Formula, Space group, System, experiment, Theory, Remark, Result
HSi₃, P3̄m1, "2D slab, 1 layer thick", -, HSEsol, -, IP 5.03 eV
Ge₃S₄Sn, Pm, "neutral vacant S site (site 1 of 4), periodic cell with 32 atoms", "Ge0.75Sn0.25S (Pnma): band gap 1.4 eV (nanostructure, diffuse reflectance)", HSE06@PBE, -, computed max. energy gap near E_F 1.176 eV; computed electronic gap between occupied and empty levels 1.176 eV
Al₂As₃Ga(010), Imm2, 6.0 Å thick, -, PBE+D4, -, surface energy σ 1.04 J m-2
Sn4S5Se3, Pm, -, "SnS1.25Se0.75 (alloy, P-3m1): optical gap 1.71 eV (300 K, piezoreflectance)", HSE06@PBE, -, computed max. energy gap near E_F 1.068 eV; computed electronic gap between occupied and empty levels 1.068 eV
CrI₃, -, 2D slab, -, DFT (PBE), -, nearest-neighbor distance averaged over all atoms 2.737 angstrom; vertical distance between the top and bottom atoms 3.126 angstrom; cell length a 7.000 angstrom; avg. distance from I to its 2 NNs 2.737 angstrom
CNbTaTe(100), Imm2, 6.4 Å thick, -, DFT (PBE), -, electron work function 3.84 eV
Nb₂SSe₇W₂, Pm, "Br atom occupying a Se lattice site (site 7 of 7), 1/14 substitution", -, SevenNet-0 (machine-learned potential), doubtful: it includes the strain energy of another functional's geometry, substitution energy E_sub -0.08 eV
Mg₂N₂Sr, P3̄m1, "neutral native Sr interstitial, periodic cell with 30 atoms", -, DFT (r2SCAN), "doubtful: the moment doesn't fit the electron count, so bands are partly filled on this k-mesh", net spin magnetic moment per cell 1.125 Bohr magnetons; largest atomic spin magnetic moment 0.038 Bohr magnetons
CTaW, P3m1, "neutral vacant Ta site, periodic cell with 27 atoms", -, DFT (r2SCAN), -, density of states within about 0.4 eV of the Fermi energy 0.413 states/eV per atom
PdNi5, C2/m, "(100) surface, 3.8 Å film", -, DFT (r2SCAN), -, density of states within about 0.2 eV of the Fermi energy 1.044 states/eV per atom; spin polarization near the Fermi level -71.78 %; largest atomic spin magnetic moment 0.926 Bohr magnetons
rock-salt RbH, Fm-3m, "(110) surface, 8.4 Å film", -, HSE06@PBE, -, CBM depth below vacuum 0.80 eV
Cu2Sb, -, "(001) film, about 12 Å thick, with As for the outermost Sb", -, DFT (PBEsol), -, electron work function 4.57 eV
Al5P2As3, R3m, "(11-20) surface, 4.0 Å film", -, DFT (r2SCAN), -, CBM depth below vacuum 3.62 eV
SSe₃SnTi, Pm, "2D slab, 3 layers thick", -, DFT (LDA), -, electron work function 5.90 eV
RhO2, P42/mnm, "neutral H interstitial, 24-atom cell, O-rich", -, SevenNet-l3i5 (machine-learned potential), -, E_form -0.98 eV
HfO₄Ti, Pmn2₁, "Sc atom occupying a Ti lattice site, 1/4 substitution", -, DFT (PBE), doubtful: it includes the strain energy of another functional's geometry, substitution energy E_sub 1.98 eV